DFT results

cubic perovskite F₃PbRb; DFT-r2SCAN; density: 5.26 g/cm3; decomposition energy (negative if stable): 61 meV/atom; cohesive energy (E_coh): 3.88 eV per atom
BaFeO2 (space group Cmcm); r2SCAN+U; density: 5.42 g/cm3
Sr2GdTaO6 (space group I4/m); DFT-HSE06; calculated direct gap Eg^dir: 5.28 eV; density: 7.03 g/cm3
BiCuOSe (space group P4/nmm, No. 129); r2SCAN+rVV10; calculated bandgap energy: 0.59 eV [observed: band gap 0.8 eV (tetragonal ZrCuSiAs type, powder, 300 K, UV-Vis diffuse reflectance)]